Q: What does PBE give for AgInCuSn (#6) (pressurized to 4.5 GPa)?
A: The volume is 19.7 Å³ per atom.

Q: What does RPBE give for CuAu-ordered GaP₀.₅As₀.₅?
A: The volume is 23.4 Å³ per atom.

Task: estimate the CHGNet 0.3.0 (machine-learned potential) result for SrCaO2 (R-3m) (at 4 GPa).
Answer: volume 15.2 Å³ per atom

Q: What does MACE-MPA-0 (machine-learned potential) give for Fe₃Ni₃AsP₂ (#6)?
A: The volume is 11.4 Å³ per atom.

Experiment gives Ti3Ir (Pm-3n) a volume of 15.71 Å³/atom (diffraction).
Q: What does PBE give for A15 Ti3Ir (Pm-3n)?
A: The volume is 15.8 Å³ per atom.

Q: What does PBEsol give for ordered PbS₀.₅Se₀.₅ (#12)?
A: The volume is 26.9 Å³ per atom.

Measurements on unstrained CrVO4 (Cmcm) find a volume of 11.38 Å³/atom (diffraction).
Task: estimate the PBEsol result for orthorhombic CrVO₄ (+1.6% (010) biaxial strain) (remark: not the ground state).
Answer: volume 11.5 Å³ per atom

Experiment gives LaRh3B (Pm-3m) at ambient pressure a volume of 15.42 Å³/atom (diffraction).
Q: What does r²SCAN give for LaRh3B (Pm-3m) (at 4 GPa)?
A: The volume is 15.1 Å³ per atom.

Q: What does PBE give for Zr₃Si₃N₈ (#174)?
A: The volume is 13.8 Å³ per atom.

When GeO2 (P3221) is measured, the volume is 13.53 Å³/atom (diffraction).
Task: estimate the PBEsol result for quartz-type GeO₂.
Answer: volume 13.6 Å³ per atom

Q: What does PBE+U give for Mg₂Ni₂OF₆ (#227)?
A: The volume is 11.2 Å³ per atom.

Q: What does Tersoff (force field) give for GeSi₅ (#12) (+1.2% (100) biaxial strain)?
A: The volume is 20.7 Å³ per atom.